{"formula": "C6La", "sg": "P6_3/mmc", "xc": "PBE+D3(BJ)", "density of states within about 0.4 eV of the Fermi level [states/eV per atom]": 0.223}
{"formula": "Co5Ge2Si3", "sg": "P4/mmm", "xc": "rev-vdW-DF2", "net moment [μB/atom]": 0.25}
{"formula": "In2TeSe", "sg": "R3m", "xc": "PET-OMAD-S+D3(BJ) (machine-learned potential)", "remark": "without LO-TO splitting", "top optical phonon [cm-1]": 215}
{"formula": "N3Ta5V", "sg": "Cm", "xc": "PBE", "volume [Å³/atom]": 13.1}
{"formula": "NbO4V", "sg": "I-4m2", "case": "uniaxial strain ∥ [001]: -1.5%", "xc": "PET-OMat-S (machine-learned potential)", "volume [Å³/atom]": 12.8}
{"formula": "wurtzite mercury(II) sulfide", "sg": "P6_3mc", "case": "wurtzite-type initial configuration", "xc": "r2SCAN", "elastic constant C44 [GPa]": 12.23, "energy relative to the P63mc (form 1) structure [meV/atom]": 0.34, "Poisson's ratio (Hill average)": 0.384, "longitudinal speed of sound in a polycrystal [km/s]": 3.241, "transverse speed of sound in a polycrystal [km/s]": 1.407, "elastic Debye temperature [K]": 159.3, "lab value": "HgS (cinnabar, P3121): longitudinal speed of sound = 2.4 km/s, transverse speed of sound = 1.27 km/s; HgS (phase not stated): Debye temperature = 152 K (calorimetric, extrapolated to 0 K)"}
{"formula": "NaFeO2", "sg": "C2/m", "case": "+1.5% biaxial strain in the (001) plane, other dimensions held", "xc": "PBE", "largest spin moment on one atom [μB]": 3.820, "energy relative to the unstrained cell [meV/atom]": 4.167, "mean in-plane stress, positive in tension [GPa]": 4.340, "lab value": "unstrained NaFeO2 (β, Pna21): ordered moment = 4.2 μB (for Fe, 290 K)"}
{"formula": "Ge2Si2TaTi", "sg": "F222", "xc": "MACE-MPA-0 (machine-learned potential)", "shear modulus (Hill average) [GPa]": 118.2, "Young's modulus (Hill average) [GPa]": 291.4}
{"formula": "ZrSi2O6", "sg": "C222", "case": "-1.2% biaxial strain in the (001) plane", "xc": "LDA", "volume [Å³/atom]": 16.8}
{"formula": "PtS4Sn", "sg": "Imma", "xc": "PET-OMAD-S (machine-learned potential)", "volume [Å³/atom]": 21.9}
{"formula": "cubic barium zirconium oxide", "case": "initial space group P4mm", "xc": "PBE", "shear modulus (Hill average) [GPa]": 91.38, "Young's modulus (Hill average) [GPa]": 227.5, "elastic constant C11 [GPa]": 288.3, "elastic constant C12 [GPa]": 78.84, "elastic constant C44 [GPa]": 83.43, "lab value": "shear modulus = 103 GPa, Young's modulus = 243 GPa"}
{"formula": "molybdenum(IV) telluride", "case": "freestanding sheet, ε_biax = +1.5% in plane", "xc": "PBEsol", "work function [eV]": 4.62}